First-principles data

crystal; symmetry; case; measured; theory; result
ordered CuCl0.5Br0.5; Pmc21; (0 1 0) facet, 6.6-Å-thick slab; -; PBEsol; E_vac − E_VBM 5.06 eV
Pt2Si3; P63/mmc; -; Pt2Si3 (P63/mmc): a = 3.841, c = 11.924 Å (film, X-ray diffraction); PBEsol; "unit-cell edge length a 3.903 Å; unit-cell edge length c 11.97 Å; density ρ 9.973 g cm⁻³; mean nearest-neighbour distance 2.456 Å; min. internuclear distance 2.413 Å"